optB88-vdW run on monoclinic ordered InP₀.₃₇₅As₀.₅Sb₀.₁₂₅ in Pm, no. 6 finished: mean atomic volume = 30 Å^3/atom
DFT (r2SCAN) run on tetragonal BaScAl in I4/mmm, no. 139 finished: mean atomic volume = 33 Å^3/atom
SOGGA run on monoclinic Hg₃NCl₃ in Pm, no. 6 (remark: doubtful) finished: hole conductivity effective mass (directional harmonic mean) = 1.192 m0
DFT-LDA run on tetragonal Mg₆HgO₇ in I4/mmm, no. 139 finished: density of states N(E) averaged over approximately EF ± 0.4 eV = 0.026 states/eV per atom
N12-SX run on tetragonal BaMgSe₂ in P4/mmm, no. 123 finished: calculated E_gap = 1.2 eV
WC run on WCr5 in Cmmm finished: calculated E_gap = 0.0 eV
DFT (PBEsol) run on monoclinic Co₂NiSi₃P₆ in C2, no. 5, ε_biax = -1.2% in the (010) plane finished: density of states N(E) averaged over approximately EF ± 0.4 eV = 0.469 states/eV per atom, E_strained − E_unstrained = 1.998 meV atom⁻¹, mean biaxial stress (tension positive) = -1.574 GPa
DFT (r2SCAN) run on tetragonal SrMn₂Sn₂ in I4/mmm, no. 139 finished: density of states N(E) averaged over approximately EF ± 0.2 eV = 0.263 states/eV per atom, maximum spin magnetic moment on a single atom = 4.034 μ_B
DFT (r2SCAN) run on PdIn in Pm-3m, -0.8% uniaxial strain along [110] finished: softest optical mode frequency at q = 0 (negative if unstable) = 136.0 1/cm
DFT-LDA run on rhombohedral BaTiO₃, (11-20) biaxial strain, ε∥ = +1.6%, ε⊥ = 0 finished: E_strained − E_unstrained = 6.169 meV atom⁻¹, mean biaxial stress (tension positive) = 4.982 GPa
MS-PBEl run on tetragonal SrCuPF in P4/nmm, no. 129, cell parameters taken from SrCuAsF finished: density of states N(E) averaged over approximately EF ± 0.2 eV = 0.347 states/eV per atom
DFT (r2SCAN) run on tetragonal YLuH₄ in P4/mmm, no. 123, m/n superlattice, m = 1, n = 1 finished: crystallographic density Dx = 6.718 g/cc, ⟨dNN⟩ = 2.186 angstrom, lattice parameter a = 3.600 angstrom, unit-cell edge length c = 5.111 angstrom, mean separation ⟨d⟩ between lutetium and its 8 closest neighbors = 2.176 angstrom, mean separation ⟨d⟩ between yttrium and its 8 closest neighbors = 2.240 angstrom
r²SCAN+SOC run on tetragonal Sc₂Te in I4/mmm, no. 139, ε_biax = -1.5% in the (001) plane finished: mean atomic volume = 22 Å^3/atom
hybrid DFT (HSE06) run on tetragonal MgAg₂Cu in I4/mmm, no. 139, ε_biax = -1.2% in the (110) plane (remark: without LO-TO splitting) finished: highest Γ-point phonon frequency = 256 1/cm
DFT-LDA run on HfO2 in P42/nmc finished: mean atomic volume = 11 Å^3/atom [experiment: HfO2 (P21/c): volume 11.53 Å³/atom (diffraction)]
hybrid DFT (HSE06) run on tetragonal ordered GaMo₀.₅W₀.₅O₄F in P-4m2, no. 115, +0.8% axial strain in the [100] direction finished: calculated Eg (direct) = 4.907 eV, E_strained − E_unstrained = 0.461 meV atom⁻¹, axial stress under uniaxial loading (tensile positive) = 1.424 GPa